| Formula | Space group | System | measured | Functional | Remark | Result |
|---|---|---|---|---|---|---|
| tetragonal Ba3ZrHf2O9 | P4/mmm, No. 123 | - | - | SevenNet-0 (machine-learned potential) | - | atomic volume 15.0 Å^3/atom |
| orthorhombic CaCuOSe | Pmmm, No. 47 | - | - | DFT-PBEsol | - | average electron speed at the Fermi level 5.381 10⁵ m/s |
| rhombohedral SnGe2N4 | R3m, No. 160 | [1-100]–[11-20] shear strain: +1.2% | - | HSE06@PBE | - | theoretical band-gap energy 2.10 eV |
| Co3O4 | Fd-3m | - | ordered moment 3.02 μB (normal spinel, for Co) | optB88-vdW | not the ground state | maximum site-projected spin moment 2.299 μB |